Simulation summary

| Compound | Space group | Case | Functional | Remark | Result | measured |
|---|---|---|---|---|---|---|
| MnP-type nickel monosilicide(100) | Pnma, orthorhombic | film thickness 10.2 Å | DFT-PBEsol | doubtful: the average over energy may be far from the value at the Fermi level itself, and can even change the other way | density of states within about 0.2 eV of the Fermi level 0.427 states/eV per atom | - |
| lead (Pb) | - | (0001) surface slab, ~12 Å thick, outermost Pb replaced by Cd | DFT-PBEsol | - | density of states within about 0.2 eV of the Fermi level 0.443 states/eV per atom | - |
| Cu1 O2 Sn1 | P4mm, tetragonal | two-dimensional crystal, 3L | r2SCAN+SOC | doubtful | density of states within about 0.2 eV of the Fermi level 0.247 states/eV per atom | - |
| Bi1 Cu1 O1 Te1(100) | P4/nmm, tetragonal | film thickness 6.0 Å | DFT-PBE | doubtful | density of states within about 0.2 eV of the Fermi level 0.153 states/eV per atom | - |
| TaNbN | P3m1 | - | DFT-PBEsol | - | density of states within about 0.2 eV of the Fermi level 0.376 states/eV per atom; mean Fermi velocity 6.482 10⁵ m/s; shear modulus (Hill average) 130.5 GPa; Young's modulus (Hill average) 337.1 GPa; elastic constant C11 460.0 GPa; elastic constant C12 125.8 GPa | - |
| gamma-TiCu(110) | - | film thickness 6.6 Å | DFT-PBE | - | density of states within about 0.2 eV of the Fermi level 1.021 states/eV per atom | - |
| CuClBr | Cm | - | DFT (LDA) | - | density of states within about 0.2 eV of the Fermi level 0.713 states/eV per atom; mean Fermi velocity 3.154 10⁵ m/s | - |
| aluminum arsenide (AlAs) | - | (001) surface slab, ~8 Å thick, outermost Al replaced by Ga | DFT-PBE | - | density of states within about 0.2 eV of the Fermi level 0.453 states/eV per atom | - |
| Ge1 Pt2 Si1 | - | (100) surface slab, ≈7-Å-thick layer with the outermost Ge substituted by Pb, indices in the ordered crystal's lattice basis | DFT (LDA) | - | density of states within about 0.2 eV of the Fermi level 0.389 states/eV per atom | - |
| Au1 Ga2 | - | (111) surface slab, thickness ≈ 14 Å | PW91 | doubtful | density of states within about 0.2 eV of the Fermi level 0.344 states/eV per atom | - |
| rutile vanadium dioxide(001) | P42/mnm, tetragonal | film thickness 7.1 Å | DFT-PBE | - | density of states within about 0.2 eV of the Fermi level 0.436 states/eV per atom; spin polarisation near the Fermi level 98.51 %; largest spin moment on one atom 0.752 μB | - |
| La1 Mn1 Si2 | Cmcm, orthorhombic | - | DFT-PBEsol | - | density of states within about 0.2 eV of the Fermi level 0.444 states/eV per atom; spin polarisation near the Fermi level -20.53 %; largest spin moment on one atom 1.760 μB | ordered moment 2.07 μB (for Mn, give or take 0.19, at 2 K, by neutron diffraction, on a powder) |
| Cr | Im-3m | (111) surface, 6.5 Å film | DFT-PBEsol | - | density of states within about 0.2 eV of the Fermi level 1.275 states/eV per atom | - |
| Pt2Mo-type VNi2 | - | - | DFT-PBE | - | density of states within about 0.2 eV of the Fermi level 0.850 states/eV per atom; mean Fermi velocity 3.508 10⁵ m/s | - |
| Nb3 Te4(0001) | P63/m, hexagonal | film thickness 9.1 Å | DFT-PBE | - | density of states within about 0.2 eV of the Fermi level 0.817 states/eV per atom | - |
| Pt1 Rh1(10-10) | R-3m, rhombohedral | film thickness 5.5 Å | DFT-PBEsol | - | density of states within about 0.2 eV of the Fermi level 1.833 states/eV per atom | - |